crystal  symmetry  case  method  remark  result  measured
Ba11Cd8Bi14  C2/m  -  PBEsol  -  magnetic moment 0.00 μB per atom  -
HoScOs  P-62m  (21-30)-oriented surface  r2SCAN  -  surface energy σ 1.37 J/m²  -
stannite-type CuZn2GaS4  -  -  Boltzmann equation in r2SCAN  -  Wigner coherence term as a fraction of the total lattice thermal conductivity at 300 K (r2SCAN, Boltzmann transport) 1.34 %; κ_L,max/κ_L,min at 300 K (r2SCAN, BTE) 1.06; lattice thermal conductivity along the least conductive direction at 300 K (BTE, r2SCAN) 15.87 W/mK; mean ratio of phonon line width to phonon frequency at 300 K (DFT-BTE, r2SCAN) 2.29 %; direction-averaged lattice contribution to the thermal conductivity at 300 K from Boltzmann transport theory at the r2SCAN level 16.18 W/mK  -
Ba2ReO5  Pnma  -  r2SCAN  -  volume per atom 15.2 Å³/atom  volume 15.08 Å³/atom (diffraction)
CaIn2P2  P63/mmc  gap: HSE06  Meep, on r2SCAN+rVV10 with the gap of HSE06  -  mask-induced best-focus difference between two pitches 11.7 nm; contrast of the reticle's dense line/space pattern 91.5 %  -
La3MgO  Pm-3m  (110) surface  r2SCAN+rVV10  -  surface energy σ 1.24 J/m²  -
rucklidgeite (PbBi2Te4)  R-3m  -  perturbation theory (r2SCAN)  -  ε_∞ (AMSET input) 24.6  -
inverse perovskite Nd3InN  -  (211)-oriented surface  r2SCAN  -  electron work function 2.72 eV  -
FeB-type TiSi  Pnma  wavelength: 633, thickness: 10  r2SCAN, from the optical spectrum  -  plasma frequency of the conduction electrons 2.52 eV  -
AgCu2SbS4  I-42m  -  optB86b-vdW  -  calculated bandgap energy 0.00 eV  -
scheelite-type AgTcO4  -  (101)-oriented surface  r2SCAN+rVV10  -  surface energy σ 0.45 J/m²  -
karrooite (MgTi2O5)  Cmcm  -  r2SCAN  -  mean sound velocity (Debye average) 5.21 km s⁻¹; maximum sound velocity over all directions 9.51 km s⁻¹; minimum sound velocity over all directions 3.91 km s⁻¹; polycrystalline specific acoustic impedance ρv_L 32.3 MRayl; Cahill–Watson–Pohl κ_L,min at T = 300 K 1.44 W/mK  -
ScInO3  P6_3/mmc  -  r2SCAN  -  E_f -2.69 eV per atom  -
double perovskite Ba2HoNbO6  -  -  r2SCAN  -  mass density 6.94 g/cm³; E_compound − E_competing phases -72 meV per atom  -
AsTe2  C2/m  -  r2SCAN+rVV10, harmonic  -  frequency of the lowest-lying optic mode at the Brillouin-zone centre (r²SCAN, imaginary taken as negative) -36 cm-1; r2SCAN wavenumber of the highest optical mode at Γ excluding the non-analytical term 178 cm-1; min. cell-doubling phonon freq. (r2SCAN, imaginary as negative) -10 cm-1; r²SCAN minimum phonon frequency (negative if imaginary, otherwise set to 0) -36 cm-1; maximum phonon frequency (r2SCAN) 192 cm-1  -
GeVO2  R-3m  -  r2SCAN+DMFT at 600 K  with mostly assumed scattering  paramagnetic DMFT electronic thermal conductivity at 600 K 36.9 W/mK  -